First-principles data

Crystal, Symmetry, Functional, Volume per atom [Å3/atom], measured
trigonal TcMo2W2N3, "P3m1, trigonal", DFT (PBEsol), 11.2, -
trigonal Bi3Pt3Cs, "P-3m1, trigonal", r2SCAN+rVV10, 33.2, -
Mg2PtCd2, Pn-3m, r2SCAN meta-GGA, 23.6, -
trigonal LiCAF, "P312, trigonal", HSE06 hybrid DFT, 11.7, LiCaAlF6 (P-31c): volume = 11.63 Å³/atom (diffraction)
BaMg2As2, I4/mmm, DFT (PBE), 26.1, -
rhombohedral VMnBaF6, "R3, rhombohedral", DFT (PBE), 16.0, -
monoclinic IrSiS, "P2_1/c, monoclinic", r2SCAN+rVV10, 15.8, -
monoclinic Fe2Na3O6, "C2/m, monoclinic", r2SCAN meta-GGA, 10.9, -
C11b niobium disilicide, -, DFT (PBE), 14.8, NbSi2 (P6222): volume = 14.60 Å³/atom (diffraction)
ThSeS, P4/nmm, r2SCAN+rVV10, 24.2, -
cubic YCaCsCl6, "F-43m, cubic", DFT (PBE), 34.8, -
orthorhombic BeMoP, "Pnma, orthorhombic", r2SCAN meta-GGA, 11.8, -
monoclinic Pt2BaO4, "C2/m, monoclinic", r2SCAN+rVV10, 15.8, -
tetragonal Rh2UGe2, "P4/nmm, tetragonal", r2SCAN meta-GGA, 17.8, -
hexagonal Ni9TiZr2, "P6_3/mmc, hexagonal", r2SCAN meta-GGA, 12.3, -
paraelectric SbSI, Pnma, HSEsol, 29.4, volume = 29.73 Å³/atom (diffraction)
trigonal HgAsO3, "P-31m, trigonal", r2SCAN meta-GGA, 15.7, -
β-NaFeO2-type zinc germanium nitride, -, r2SCAN meta-GGA, 11.4, volume = 11.40 Å³/atom (diffraction)
hexagonal NdRbTe2, "P6_3/mmc, hexagonal", DFT (PBE), 40.1, NdRbTe2 (R-3m): volume = 38.70 Å³/atom (diffraction)
rhombohedral VBi2Te4, "R-3m, rhombohedral", r2SCAN+rVV10, 31.6, -
monoclinic ZnSr2TeO6, "P2_1/c, monoclinic", r2SCAN meta-GGA, 12.6, -
orthorhombic Ga2CdGeN4, "Pmn2_1, orthorhombic", r2SCANh, 12.1, -
tetragonal Sn3Pb6S10, "I-4m2, tetragonal", r2SCAN meta-GGA, 26.9, -
tetragonal potassium perbromate, "I4_1/a, tetragonal", r2SCAN meta-GGA, 16.3, KBrO4 (Pnma): volume = 16.50 Å³/atom (diffraction)